According to r²SCAN, MgMnSeS (P4/nmm) has a largest atomic moment of 4.32 μB, a magnetisation of 0.00 T and a lead of parallel spins over the best other order of -71 meV per magnetic atom.
At the r2SCAN, for the best-conducting or the mean polarisation level, CaRu₂Ge₂ (I4/mmm, No. 139) (remark: above a zero of ε1 at 0.44 eV that is too damped to count) shows an energy of the lowest plasmon for the best-conducting or the mean polarisation of 18.91 eV.
According to r²SCAN, Tl2LuSbS4 (R-3m) has a density of 6.77 g/cm³ and a cohesive energy of 3.88 eV/atom.
At the r²SCAN level, tungstic oxide (WO₃) (P2₁/c, No. 14) shows a volume of 13.3 Å³/atom. In the lab, WO3 (P4/nmm) shows a volume of 13.83 Å³/atom (diffraction).
According to r²SCAN, LaPt (Pnma, No. 62) has a formation energy of -1.27 eV/atom. In experiments on LaPt (Cmcm), the formation enthalpy is -199 kJ/mol (298 K, high temperature calorimetry).
At the r2SCAN+rVV10 level, NbS₂Cl₂ (Cm, No. 8) shows a density of 3.59 g/cm³, an energy above competing phases of 103 meV/atom and a cohesive energy of 4.29 eV/atom. In experiments on NbS2Cl2 (monoclinic, C2/m), the density is 3.45 g/cm³ (X-ray density).
At the r²SCAN level, Ag₂HgAl₂Se₅ (C2, No. 5) shows a mean electron effective mass of 0.16 m_e.
At the GW (G0W0 from r2SCAN) level, CsLi₂Cl₃ (I4/mmm, No. 139) (start: r²SCAN) shows a calculated band gap of 8.62 eV.
According to r²SCAN, MgPdSn (Pnma, No. 62) has a width of the hyperbolic range of photon energy of 0.00 eV, a chroma C* of 0.00, a lightness L* of 80, a redness a* of 0.00, a yellowness b* of 0.00 and a least plasma energy over polarisations of 2.90 eV.
At the r²SCAN level, Ti₃Co₃B₂P (P6̄2m, No. 189) shows a formation energy of -0.76 eV/atom.
According to r2SCAN+rVV10, Tl2SnSeS (R3m) has a net magnetic moment of 0.00 μB/atom.
At the HSE06 level, NaPb₂LaSe₄ (I4/mmm, No. 139) shows a calculated least direct gap of 1.36 eV, a calculated band gap with spin-orbit coupling of 0.59 eV, a density of 6.43 g/cm³ and an energy above competing phases of 0 meV/atom.
At the r²SCAN level, AgZn₂GaTe₄ (I4̄, No. 82) shows an electronic permittivity by r2SCAN of 8.97.
According to r²SCAN, YAc₂ScO₆ (R3, No. 146) has an electronic permittivity of 4.32, a lowest optical vibration at Γ of 69 cm⁻¹, a highest vibration at Γ, with the longitudinal shift of 660 cm⁻¹ and a mean frequency of the polar vibrations of 110 cm⁻¹.
According to r2SCAN+rVV10, BiTeO₃F (P2₁, No. 4) has a volume of 15.2 Å³/atom.
According to r²SCAN, Mg₃Pd₃Sn₂Ge (Imm2, No. 44) has a formation energy of -0.51 eV/atom.